NbWSe$_4$ [#164] by r2SCAN+rVV10 → density of states within about 0.4 eV of the Fermi level 0.377 states/eV per atom
HgCd3S3Se [P3m1] by GGA-PBE → volume 27.2 Å³ per atom
ε-TaN [#189], -1.5% biaxial strain in the (0001) plane by PET-OMAD-S (machine-learned potential) → volume 11.0 Å³ per atom [observed: unstrained TaN (P-62m): volume = 11.34 Å³/atom (diffraction)]
ordered Sb$_2$SeS$_{0.5}$Te$_{1.5}$ [#8], +4.5% biaxial strain in the (010) plane by PET-MAD-S 1.6 (machine-learned potential) (remark: doubtful: it relaxed to a cell whose proportions differ from the given one's by over 8%) → volume 33.5 Å³ per atom
YAP (YAlO$_3$) by GGA-PBE → lattice constant a 5.383 Å, lattice constant b 7.439 Å, lattice constant c 5.213 Å, density 5.215 g/cm³, mean distance to the nearest neighbour 1.989 Å, shortest distance from Al to another atom 1.920 Å [observed: a = 5.32 Å (powder XRD, on the paper's own axes), density = 5.37 g/cm³ (perovskite, single crystal)]
ScSbSTe$_2$, ultrathin sheet by PET-MAD-S 1.6 (machine-learned potential) → formation energy -0.91 eV per atom
W$_2$Ni$_3$Co$_3$ [#38] by PET-OMat-S (machine-learned potential) → bulk modulus 256 GPa
ordered Mg$_{0.5}$Hg$_{0.5}$Se [#160], -1% biaxial strain in the (10-10) plane by DFT-LDA → energy relative to the unstrained cell 1.149 meV/atom, mean in-plane stress, positive in tension -0.667 GPa
TiV$_2$NbSi$_8$ [#25], -2% biaxial strain in the (001) plane by GGA-PBE → density of states within about 0.4 eV of the Fermi level 0.500 states/eV per atom, energy relative to the unstrained cell 11.64 meV/atom, mean in-plane stress, positive in tension -7.034 GPa
monoclinic Ge2SeSO6 [Pm] by GGA-PBEsol → volume 15.6 Å³ per atom
luberoite (Pt$_5$Se$_4$), -4.5% biaxial strain in the (001) plane, other dimensions held by r²SCAN → mean distance to the nearest neighbour 2.383 Å, shortest distance from Pt to its first shell of neighbours 2.375 Å, longest distance from Pt to its first shell of neighbours 2.640 Å
MnGaGe [P4/nmm], +1% biaxial strain in the (100) plane by DFT-LDA → net magnetic moment 0.76 μB per atom [observed: unstrained MnGaGe (P4/nmm): saturation moment per atom = 0.5533 μB (4.2 K, saturation magnetization)]
Ba$_3$Ti$_2$SnO$_9$ [#65] by GGA-PBE → computed smallest direct gap 2.345 eV
Ca$_2$ScNbO$_6$ [#123], on the lattice of Sr2ScNbO6 by r²SCAN → computed band gap 1.76 eV
Cu$_3$PSb [#25] by GGA-PBEsol (remark: doubtful) → density of states within about 0.2 eV of the Fermi level 0.344 states/eV per atom
Ce2GaSb4As [I4mm] by PET-OMat-S (machine-learned potential) → formation energy -0.57 eV per atom
γ-GaSe [#160], +2.4% biaxial strain in the (0001) plane by HSE06@PBE → computed smallest direct gap 1.059 eV [observed: unstrained GaSe (R3m): band gap = 2.0 eV]
ordered RbO$_3$I$_{0.5}$Br$_{0.5}$ [#160] by DFT-LDA → volume 16.6 Å³ per atom
Ca2SrP2O8 [R-3m], +2.4% uniaxial strain along [0001] by r²SCAN (remark: doubtful) → hole mass (harmonic mean over directions) 2.007 m_e
Ba$_2$RuNbO$_6$ [#123], at 7.5 GPa by GGA-PBEsol → density of states within about 0.2 eV of the Fermi level 0.311 states/eV per atom, spin polarisation near the Fermi level -17.37 %, largest spin moment on one atom 0.530 μB
MgLi$_2$ [#227], +2% biaxial strain in the (001) plane, other dimensions held by MEAM (force field) → lowest optical phonon at the zone centre (negative if imaginary) -112.5 cm⁻¹
In4GaAlAs6 [P3m1], +1.6% biaxial strain in the (0001) plane by DFT-LDA (remark: doubtful: the gap is so narrow that the bands may be crossed or inverted) → computed smallest direct gap 0.020 eV
EuAg$_2$Sn$_3$Sb [#62] by PBE+U → volume 26.3 Å³ per atom
ZnO [#194] by PBE+D3(BJ) → density 4.834 g/cm³, mean distance to the nearest neighbour 1.888 Å, lattice constant a 3.269 Å, shortest distance from Zn to another atom 1.888 Å [observed: ZnO (wurtzite, P63mc): density = 5.7 g/cm³ (300 K)]
α-cristobalite-like CO$_2$ [#92], -1.2% biaxial strain in the (001) plane by DFT-LDA → mean electronic relative permittivity 3.312, long-wavelength refractive index (mean over directions) 1.820, birefringence (extraordinary less ordinary index) 0.019 [observed: unstrained CO2 (solid, Pa-3): refractive index = 1.41 (at 589 nm)]
ordered Sn$_{0.5}$Si$_{0.5}$Se$_2$ [#65] by GGA-PBE → volume 25.2 Å³ per atom
NbSe$_2$, ultrathin sheet, on the lattice of MoSe2 by GFN1-xTB (tight binding) → density of states within about 0.2 eV of the Fermi level 1.599 states/eV per atom
CdSeMoO$_6$, ultrathin sheet, -1.5% biaxial strain in its plane by WC → ionization potential 8.29 eV
CoPt$_2$NiGe$_4$ [#6] by DFT-LDA (remark: doubtful: it includes the strain energy of another functional's geometry) → formation energy -0.45 eV per atom
NaOH [#57], +1.5% biaxial strain in the (010) plane by MACE-MPA-0+D3(BJ) (machine-learned potential) (remark: doubtful: it relaxed to a cell whose proportions differ from the given one's by over 8%) → volume 10.0 Å³ per atom [observed: unstrained NaOH (P21/m): volume = 10.98 Å³/atom (diffraction)]
ordered PdNi$_3$Ge$_{3.5}$Si$_{0.5}$ [#6] by GGA-PBEsol → formation energy -0.42 eV per atom
CsCl-type InRh [Pm-3m] by GGA-PBEsol (remark: without LO-TO splitting) → highest zone-center phonon frequency 179 cm⁻¹